Simulation summary

We ran DFT-PBE on SnSiSe₄ (space group C2, No. 5) and found that its volume is 34 Å³/atom.

We ran DFT-PBE on VNbO₄ (space group Pmmm, No. 47) (FM) and found that its volume is 11 Å³/atom.

When ScYAl₂O₆ (space group P3̄m1, No. 164) (at p = 5 GPa) is calculated with MACE-MPA-0 (machine-learned potential), the volume is 11 Å³/atom.

We ran DFT (r2SCAN) on PbMgSe2 (space group R-3m) (at 1 GPa) and found that its volume is 24 Å³/atom.

We ran DFT-PBEsol on Na2HCl (space group R-3m) (+0.5% biaxial strain in the (10-10) plane) and found that its volume is 18 Å³/atom.

When L11 NiCu (space group R3̄m, No. 166) is calculated with DFT (r2SCAN), the volume is 11 Å³/atom.

We ran DFT (LDA) on Ga₃AlSb₄ (space group Pmm2, No. 25) and found that its volume is 28 Å³/atom.

We ran PET-OMat-S (machine-learned potential) on Ge₂Sc₂STe₄ (space group Cm, No. 8) and found that its volume is 28 Å³/atom.

We ran PBE+D3(BJ) on Ga5Al3Se8 (space group P3m1) and found that its volume is 25 Å³/atom.

We ran DFT-PBE on YAlGe (space group I41md) and found that its volume is 21 Å³/atom. When YAlGe (Cmcm) is measured, the volume is 20.31 Å³/atom (diffraction).

When CuAl₃ (space group R3̄m, No. 166) is calculated with PET-OMat-S (machine-learned potential), the volume is 15 Å³/atom.

We ran PBE+D3(BJ) on W₂S₃Te (space group Pmn2₁, No. 31) and found that its volume is 19 Å³/atom.